Simulation summary

- Ni3P-type Ta3Ge(1 0 0): r²SCAN surface energy 2.64 J/m2
- trigonal thallium pyrovanadate (P-3m1, #164): r2SCAN+rVV10 volume 17.7 Å³/atom; vs experiment: volume 18.17 Å³/atom (293 K, diffraction)
- trigonal Cd2CoBr6 (P-31m, #162): r2SCAN+rVV10 net magnetic moment 0.00 μB/atom
- Pt2Mo-type VNi2 (Immm, #71), face: (0 1 0): r²SCAN mean surface energy of the equilibrium shape 2.78 J/m², flatness of the equilibrium shape 1.09, elongation of the equilibrium shape 1, sphericity of the equilibrium shape 0.95, formation energy of a 5 nm particle 0.019 eV per atom, share of the equilibrium shape on {010} 3 %
- monoclinic ScWO4 (P2/c, #13): r2SCAN+U+rVV10 net magnetic moment 0.00 μB/atom
- monoclinic MgBe2Te3 (Cc, #9): r2SCAN+rVV10 energy of the cheapest swap of two unlike atoms 0.04 eV
- orthorhombic SrLa3MgAlO8 (Amm2, #38): HSE06 theoretical band gap 4.20 eV
- orthorhombic Ni2RhB(0 1 0) (Cmcm, #63): r²SCAN adsorption energy of O by r2SCAN 0.12 eV, adsorption energy of C by r2SCAN 1.98 eV, adsorption energy of C less that of O by r2SCAN 1.858 eV
- tetragonal Sc2SiSe (I41/amd, #141): HSEsol formation energy -1.35 eV/atom
- tetragonal Rb2CuF5 (P4/mmm, #123): r²SCAN density 3.74 g/cm³, energy above competing phases -70 meV/atom, cohesive energy 3.64 eV/atom
- triclinic BiMoO4 (P-1, #2): r²SCAN density 7.62 g/cm³, energy above competing phases 73 meV/atom, cohesive energy 4.98 eV/atom
- milotaite (PdSbSe): r²SCAN shear modulus 36 GPa, Young's modulus 95 GPa
- monoclinic Sr2FeTaO6(0 0 1) (P21/c, #14): r2SCAN+U adsorption energy of CO on a metal or metalloid ion -0.56 eV
- trigonal NiCuAl(0001) (P-3m1, #164), spin-restricted: r²SCAN work function 4.48 eV
- cubic Hg7Cd24RuTe32 (P-43m, #215): r2SCAN+rVV10 theoretical band gap 0.48 eV
- NdZn3As3 (Ama2): r²SCAN density 6.12 g/cm³, energy above competing phases -15 meV/atom
- hexagonal Cu2HfSn (P63/mmc, #194): r²SCAN spin polarisation of the current, negative for the minority spin 0.00 %, lowest plasma frequency of any direction 2.91 eV, highest plasma frequency of any direction 3.02 eV, resistivity times mean free path 31.5 10⁻¹⁶ Ω m², resistivity times mean free path, along the best axis 30.9 10⁻¹⁶ Ω m², resistivity times mean free path, along the worst axis 31.8 10⁻¹⁶ Ω m²
- GdRu2Si (Cmcm): r²SCAN formation energy -0.51 eV/atom
- monoclinic AgRhS2 (P21/m, #11): r2SCAN+D4 volume 19.1 Å³/atom
- calcium ferrite-type CaAl2O4 (Pnma, #62): an optimally tuned hybrid theoretical band gap 8.21 eV
- orthorhombic praseodymium gallate: G0W0@r2SCAN (remark: 4f levels left out) theoretical band gap by G0W0 6.14 eV
- AgV3O8 (P21/m): HSE06 energy of the cheapest swap of two unlike atoms 2.84 eV
- Mg4CdTe5 (P3m1), Al on Cd's site: the study of a defect (r2SCAN+rVV10, against HSE06's band edges, with one trapped carrier's self-interaction removed) defect's formation energy in mid-gap, under the growth that favours it 0.12 eV
- rhombohedral NiGe(BO3)2 (R-3, #148): r2SCAN+U+rVV10 formation energy -2.17 eV/atom
- monoclinic Hf2TaC2 (C2/c, #15), H interstitial defect: r²SCAN binding energy of one added H atom 0.54 eV, volume that one added H atom takes up -0.1 Å³, change of the cell's net moment with one H atom added 0.00 μB
- hexagonal Sc5Pd3 (P63/mcm, #193): r²SCAN volume 19.6 Å³/atom
- HfTe4 (P21/m): a search for surface states (r2SCAN) (remark: a narrow gap among heavy atoms, without spin-orbit coupling) theoretical semilocal surface band gap 0.35 eV
- cubic CaMn3V4O12(1 1 0) (Im-3, #204): RPBE adsorption energy of H by RPBE 0.24 eV, adsorption energy of Cl by RPBE -1.06 eV, adsorption energy of H less that of Cl by RPBE 1.30 eV
- Zr8Mo4O16(NO4)(PO4)7 (P1): HSE06 volume 15.5 Å³/atom
- rock-salt BaO (Fm-3m): r2SCAN+rVV10 density 6.06 g/cm³, energy above competing phases -448 meV/atom, cohesive energy 5.37 eV/atom; vs experiment: density 6.001 g/cm³ (rock salt, 296 K, X-ray density), cohesive energy 5.15 eV per atom (from formation heats)
- LaRh4Bi12 (Im-3): r2SCAN+rVV10 density 11.00 g/cm³, energy above competing phases 34 meV/atom, cohesive energy 3.70 eV/atom, states at Fermi level 0.56 per eV per atom
- tetragonal Sr3Ti2O6 (I4/mmm, #139), neutral vacancy on the O sublattice: r2SCAN+rVV10 change of the net moment by a vacancy 0.68 μB